r²SCAN+U gives alpha-vanadium pentoxide (No. 59) a calculated smallest valence-to-conduction band separation at the same k-point of 2.57 eV. In experiments on it, the smallest direct gap is 2.3 eV (powder, diffuse reflectance). r²SCAN gives Y₂Ni₂₁B₆ (No. 225) a mass per unit volume of 8.27 g cm⁻³, a decomposition energy (negative if stable) of 17 meV/atom, a cohesive energy E_c of 5.24 eV atom⁻¹ and a total density of states (TDOS) at E_F of 0.52 per eV per atom.